DFT (r2SCAN) gives Sc3HfZr4 (Pmn21) an atomic volume of 23.6 Å³/atom.
DFT (r2SCAN) gives BaRu3Ge6 (Cmcm) an atomic volume of 19.8 Å³/atom.
r2SCAN+rVV10 gives Sc5BiSb4 (Immm) an atomic volume of 25.5 Å³/atom.
DFT (r2SCAN) gives Sr3Ni4Sb4 (I-43m) an atomic volume of 22.7 Å³/atom.
DFT (r2SCAN) gives V2IrAl (F-43m) an atomic volume of 13.8 Å³/atom.
r2SCAN+U gives LaMnO4 (P21/c) an atomic volume of 13.7 Å³/atom.
r2SCAN+rVV10 predicts that BiScS3 (P21/m) has an atomic volume of 25.1 Å³/atom.
DFT (r2SCAN) gives YPtAgAu (F-43m) an atomic volume of 19.4 Å³/atom.
DFT (r2SCAN) predicts that CaPdO3 (Imma) has an atomic volume of 11.6 Å³/atom.
DFT (r2SCAN) predicts that SrLaRu2Ge2 (P4mm) has an atomic volume of 22.8 Å³/atom.
DFT (r2SCAN) gives Rb2KTlF6 (C2/m) an atomic volume of 19.6 Å³/atom.
r2SCAN+rVV10 gives Sr3Pd3Bi4 (I-43d) an atomic volume of 27.4 Å³/atom.
DFT (r2SCAN) gives Ta2Mn3Fe (P63/mmc) an atomic volume of 13.6 Å³/atom.
DFT (r2SCAN) gives LiVOsGe (F-43m) an atomic volume of 13.1 Å³/atom.
DFT (r2SCAN) gives VMn2Pd6 (Fmmm) an atomic volume of 14.7 Å³/atom.
DFT (r2SCAN) gives ZrFeAl5 (P4/mmm) an atomic volume of 16.2 Å³/atom.
DFT (r2SCAN) predicts that Hf2NbPd9 (P4/mmm) has an atomic volume of 15.7 Å³/atom.
r2SCAN+rVV10 gives Na3Mn2UTe6 (C2/m) an atomic volume of 28.7 Å³/atom.
DFT (r2SCAN) gives TbPdGa2 (Cmcm) an atomic volume of 18.4 Å³/atom.
DFT (r2SCAN) predicts that BaY2AgAu2In3 (Amm2) has an atomic volume of 24.9 Å³/atom.
DFT (r2SCAN) predicts that MnZn7 (Fm-3m) has an atomic volume of 13.9 Å³/atom.
DFT (r2SCAN) gives Ca3Ni7Cu2 (R-3m) an atomic volume of 14.4 Å³/atom.
r2SCAN+rVV10 gives PmYCl3 (C2/m) an atomic volume of 26.7 Å³/atom.
DFT (r2SCAN) predicts that Sr2Pt3O9 (I23) has an atomic volume of 14.3 Å³/atom.
DFT (r2SCAN) gives half-Heusler DyPdBi an atomic volume of 24.7 Å³/atom.
DFT (r2SCAN) gives Ta6InSb (Pm-3) an atomic volume of 18.5 Å³/atom.
r2SCAN+rVV10 predicts that BaYbCdSbP (Cmc21) has an atomic volume of 28.9 Å³/atom.
DFT (r2SCAN) gives Hf4SiC2As (P-6m2) an atomic volume of 15.7 Å³/atom.
DFT (r2SCAN) predicts that Li6Ir2Ge (R-3m) has an atomic volume of 13.4 Å³/atom.
r2SCAN+rVV10 gives MgGeO3 (P21/m) an atomic volume of 11.9 Å³/atom. In the lab, MgGeO3 (C2/c) shows a volume of 10.88 Å³/atom (293 K, diffraction).
DFT (r2SCAN) predicts that NbCoB2 (Pnma) has an atomic volume of 9.6 Å³/atom. Measurements on NbCoB2 (Pnma) find a volume of 9.72 Å³/atom (diffraction).
r2SCAN+rVV10 gives SrCaNiZn (R3m) an atomic volume of 28.4 Å³/atom.